Computed values

tetragonal KNaNiF4 (#107), +1% uniaxial strain along [110] | PBEsol | mean transverse strain -0.336 %
beta-Ga2O3 | SevenNet-0 (machine-learned potential) | volume 11 Å³ per atom; vs expt.: volume = 10.44 Å³/atom (273 K, diffraction)
cubic Ta (#225) | PBE | density of states within about 0.2 eV of the Fermi level 1.227 states/eV per atom | mean Fermi velocity 5.522 10⁵ m/s
TiVO4 (P21/m) | r2SCAN | electron effective mass 1.43 electron masses
orthorhombic Na4Cr4PAs3 (#25), +0.8% uniaxial strain along [001] | PBEsol | lattice constant a 4.031 Å | lattice constant b 8.063 Å | lattice constant c 6.829 Å | density 4.158 g/cm³ | mean distance to the nearest neighbour 2.601 Å | shortest distance from Na to its first shell of neighbours 3.049 Å
In2GaAlAs3P (Cm), +2.4% biaxial strain in the (001) plane | r2SCAN | calculated band gap 0.8 eV
HfSn3Se6S2, 2D form, +0.75% biaxial strain in its plane | PBEsol | ionization energy 6.1 eV
orthorhombic WTiO4 (#65), +1% biaxial strain in the (010) plane | PBE | lattice constant a 6.752 Å | lattice constant b 6.895 Å | lattice constant c 2.904 Å | density 7.264 g/cm³ | mean distance to the nearest neighbour 2.003 Å | shortest distance from W to its first shell of neighbours 1.990 Å